Cu3(PO4)2·H2O (C2/c): theory against experiment

Volume: measured: 10.33 Å³/atom (diffraction) | calculated: r²SCAN+U 10.16 Å³/atom; r2SCAN 10.15 Å³/atom